| formula | symmetry | system | theory | remark | result | experiment |
|---|---|---|---|---|---|---|
| CdZnSe2 | P3m1 | - | PBE0@PBE | - | calculated smallest direct gap 2.331 eV | CdZnSe2 (alloy, F-43m): band gap 2.1 eV (experimental value quoted from Adachi's 2009 compilation) |
| cubic ordered PbHf0.5Ti0.5O3 | Fm-3m, #225 | - | r2SCANh | - | calculated band gap 3.62 eV | - |
| tetragonal ordered Hf0.5Ti0.5O2 | I41md, #109 | +1.5% equibiaxial strain in (001) | GW (G₀W₀@PBE) | - | calculated smallest direct gap 4.077 eV | - |
| monoclinic CaV2SiO6 | C2, #5 | - | PBE+U | - | volume 12.1 Å³ per atom | - |
| Mo2SSe2Te | P21/m | -1.2% biaxial strain in the (001) plane | vdW-DF-cx | - | hole mass (harmonic mean over directions) 1.306 m_e | - |
| tetragonal MnPtNi6 | P4/mmm, #123 | using the MnCoNi6 cell parameters | DFT-PBEsol | - | net magnetic moment 0.72 μB per atom | - |
| cubic RbI | Fm-3m, #225 | using the RbBr cell parameters | DFT-PBE | without LO-TO splitting | highest zone-center phonon frequency 100 cm⁻¹ | RbI (Fm-3m): highest zone-centre phonon 76 cm⁻¹ (film, far-infrared transmission) |
| tetragonal HfGeO4 | P-421m, #113 | - | DFT-r2SCAN | - | volume 10.9 Å³ per atom | HfGeO4 (I41/a): volume 10.34 Å³/atom (diffraction) |
| paraelectric SbSI | Pnma | -1.2% uniaxial strain along [010] | SevenNet-l3i5+D3(BJ) (machine-learned potential) | - | energy relative to the unstrained cell 0.584 meV/atom; uniaxial stress, positive in tension -0.541 GPa | - |
| hexagonal ordered MoSe0.5Te1.5 | P-6m2, #187 | - | DFT (LDA) | - | mean electron effective mass 0.67 electron masses | - |
| orthorhombic NbMnB | Fmmm, #69 | - | DFT-PBE | - | net magnetic moment 0.31 μB per atom | - |
| rhombohedral ordered Sn0.5Ge0.5 | R3m, #160 | +2% equibiaxial strain in (0001) | DFT-PBE | - | density of states within about 0.2 eV of the Fermi level 0.152 states/eV per atom | - |
| hexagonal ZnS | - | - | TPSS | - | mean electron effective mass 0.19 electron masses | electron mass 0.28 m_e (experimental value quoted from Madelung's 1992 compilation) |
| trigonal ordered MoSe0.25Te1.75 | P3m1, #156 | +0.5% [1-100] uniaxial strain | DFT (LDA) | - | hole mass (harmonic mean over directions) 1.179 m_e; energy relative to the unstrained cell 0.245 meV/atom; uniaxial stress, positive in tension 0.650 GPa | - |
| orthorhombic IrNiGe2 | Pmn21, #31 | +1% equibiaxial strain in (001) | PET-OMat-S (machine-learned potential) | - | volume 15.1 Å³ per atom | - |
| trigonal ordered Mg0.5Zn0.5O | P3m1, #156 | +1.6% equibiaxial strain in (0001) | DFT-PBE | without LO-TO splitting | highest zone-center phonon frequency 504 cm⁻¹ | - |
| monoclinic ordered In0.5Ga0.25Al0.25N | C2, #5 | - | B3LYP | - | calculated band gap 2.53 eV | - |
| tetragonal Ba3HfTi2O9 | P4/mmm, #123 | applied [100]–[001] shear of +6.75% | PBE+U | - | energy relative to the unstrained cell 21.65 meV/atom; shear stress 7.480 GPa | - |
| tetragonal ordered Ge0.5Si0.5O2 | P-421m, #113 | -1% equibiaxial strain in (001) | DFT-PBEsol | - | mean electron effective mass 0.35 electron masses | - |
| Bi2Se2Te | - | two-dimensional structure | DFT-PBE | - | electron affinity 4.89 eV | - |
| trigonal B2NP | P3m1, #156 | - | DFT (LDA) | - | density of states within about 0.2 eV of the Fermi level 0.174 states/eV per atom | - |
| dhcp Al | P63/mmc | +2.25% shear strain between [1-100] and [11-20] | DFT-PBE | - | density of states within about 0.2 eV of the Fermi level 0.408 states/eV per atom; mean Fermi velocity 12.96 10⁵ m/s; energy relative to the unstrained cell 0.634 meV/atom; shear stress 0.580 GPa | - |
| tetragonal CaZrO3 | P4mm, #99 | - | MACE-MPA-0 (machine-learned potential) | doubtful: it relaxed to a cell whose proportions differ from the given one's by over 8% | elastic constant C11 163.0 GPa; elastic constant C12 46.29 GPa; elastic constant C13 60.03 GPa; elastic constant C33 55.05 GPa; elastic constant C44 -224.6 GPa | - |
| tetragonal ordered CdS0.5Se0.5 | P-4m2, #115 | - | revPBE+D3(BJ) | - | shear modulus (Hill average) 12.92 GPa; Young's modulus (Hill average) 35.90 GPa; elastic constant C11 77.36 GPa; elastic constant C12 35.66 GPa; elastic constant C13 49.29 GPa | - |